Calculated properties

formula & symmetry & theory & remark & mean atomic volume [Å³/atom] & experiment \\
\hline
ordered Cd$_{0.6}$Zn$_{0.4}$Te & I-4m2, no. 119 & bond-order (force field) & - & 31.3 & - \\
CsCuTiSe$_{3}$ & P2$_{1}$/m, no. 11 & GGA-PBEsol & - & 24.9 & - \\
Fe$_{2}$O$_{3}$ & R-3c, no. 167 & CHGNet 0.3.0 (machine-learned potential) & - & 10.7 & volume 10.04 Å³/atom (diffraction) \\
ordered PbSe$_{0.75}$Te$_{0.25}$ & P4/mmm, no. 123 & HSE06 hybrid DFT & - & 30.7 & - \\
RbLaS₂ & R3̄m & r2SCAN meta-GGA & - & 30.8 & volume 30.54 Å³/atom (293 K, diffraction) \\
Sr$_{4}$PdAu$_{3}$Zn$_{4}$ & Pm, no. 6 & r2SCAN meta-GGA & - & 23.3 & - \\
Y$_{3}$MnAl$_{3}$Ge$_{2}$ & P-62m, no. 189 & r2SCAN meta-GGA & not the ground state & 19.7 & - \\
PtNi$_{2}$ & I4$_{1}$/amd, no. 141 & GGA-PBEsol & - & 12.1 & - \\